tetragonal Ga3In2Bi5 [I-4m2], ε_biax = +2.4% in the (100) plane, all other strains zero by PET-OMat-S (machine-learned potential) (remark: without LO-TO splitting) → highest phonon wavenumber at q = 0 (without LO–TO splitting) 161 cm-1
tetragonal Ir2AgAuSn8 [I4/mmm], +2.25% shear deformation between [001] and [100] by r2SCAN (remark: without LO-TO splitting) → highest phonon wavenumber at q = 0 (without LO–TO splitting) 169 cm-1
tetragonal magnesium selenate (MgSeO4) [I-4], +1.5% (001) biaxial strain by r2SCAN (remark: without LO-TO splitting) → highest phonon wavenumber at q = 0 (without LO–TO splitting) 916 cm-1
monoclinic Ca2Sc2O5 [C2/m] by MACE-MPA-0 (machine-learned potential) (remark: without LO-TO splitting) → highest phonon wavenumber at q = 0 (without LO–TO splitting) 553 cm-1
orthorhombic Ti5Ga [Cmmm], +3% uniaxial strain parallel to [001] by PBEsol (remark: without LO-TO splitting) → highest phonon wavenumber at q = 0 (without LO–TO splitting) 256 cm-1
Ca2Cu2NAs [P-6m2] by PET-OMAD-S (machine-learned potential) (remark: without LO-TO splitting) → highest phonon wavenumber at q = 0 (without LO–TO splitting) 329 cm-1
cubic CuPtSb [F-43m] by PBEsol (remark: without LO-TO splitting) → highest phonon wavenumber at q = 0 (without LO–TO splitting) 178 cm-1
tetragonal K2PBr5 [I4mm], constrained to the K2PCl5 lattice by r2SCAN+D3(BJ) (remark: without LO-TO splitting) → highest phonon wavenumber at q = 0 (without LO–TO splitting) 419 cm-1
MoB [I41/amd], +1.6% biaxial strain in the (100) plane, other dimensions held by MACE-MPA-0 (machine-learned potential) (remark: without LO-TO splitting) → highest phonon wavenumber at q = 0 (without LO–TO splitting) 600 cm-1
monoclinic OsAsSe [P21/c] by r2SCAN (remark: without LO-TO splitting) → highest phonon wavenumber at q = 0 (without LO–TO splitting) 310 cm-1
cubic V6GeAs [Pm-3] by PET-OMat-S (machine-learned potential) (remark: without LO-TO splitting) → highest phonon wavenumber at q = 0 (without LO–TO splitting) 262 cm-1
rhombohedral Hf2Mn3Ga [R-3m], +1% (0001) biaxial strain by PET-OMat-S (machine-learned potential) (remark: without LO-TO splitting) → highest phonon wavenumber at q = 0 (without LO–TO splitting) 334 cm-1
tetragonal SrCo2As2 [I4/mmm] by r2SCAN (remark: without LO-TO splitting) → highest phonon wavenumber at q = 0 (without LO–TO splitting) 277 cm-1
Zr3S2Se4 [P-3m1], +2% biaxial strain in the (0001) plane, other dimensions held by r2SCAN+D3(BJ) (remark: without LO-TO splitting) → highest phonon wavenumber at q = 0 (without LO–TO splitting) 312 cm-1
Pb3GeS4 [Amm2] by PBEsol (remark: without LO-TO splitting) → highest phonon wavenumber at q = 0 (without LO–TO splitting) 297 cm-1
monoclinic Ta2WO8 [Cm], +0.75% (001) biaxial strain by r2SCAN (remark: without LO-TO splitting) → highest phonon wavenumber at q = 0 (without LO–TO splitting) 970 cm-1
hexagonal VCrIr3Mn3 [P-6m2], +2% uniaxial strain parallel to [11-20] by PBEsol (remark: without LO-TO splitting) → highest phonon wavenumber at q = 0 (without LO–TO splitting) 291 cm-1
L12 ZrRh3 by HSE06 (remark: without LO-TO splitting) → highest phonon wavenumber at q = 0 (without LO–TO splitting) 219 cm-1
tetragonal MgInZr8Ag2 [I4/mmm] by r2SCAN (remark: without LO-TO splitting) → highest phonon wavenumber at q = 0 (without LO–TO splitting) 258 cm-1
8H-silicon carbide, +3% uniaxial strain parallel to [0001] by PBEsol (remark: without LO-TO splitting) → highest phonon wavenumber at q = 0 (without LO–TO splitting) 893 cm-1 [measured: unstrained SiC (3C (zinc blende), F-43m): highest zone-centre phonon = 797.5 cm⁻¹ (292 K, FTIR reflectance)]
rhombohedral Na2Li2CaP2 [R-3m], constrained to the Na2Li2SrP2 lattice by SG4 (remark: without LO-TO splitting) → highest phonon wavenumber at q = 0 (without LO–TO splitting) 393 cm-1
monoclinic Bi2OTe2 [C2/m] by SevenNet-0+D3(BJ) (machine-learned potential) (remark: without LO-TO splitting) → highest phonon wavenumber at q = 0 (without LO–TO splitting) 469 cm-1
Ga2Te3 [I41md], -0.75% biaxial strain in the (001) plane by r2SCAN (remark: without LO-TO splitting) → highest phonon wavenumber at q = 0 (without LO–TO splitting) 256 cm-1
MgHfO3 [R-3] by PET-OMat-S (machine-learned potential) (remark: without LO-TO splitting) → highest phonon wavenumber at q = 0 (without LO–TO splitting) 648 cm-1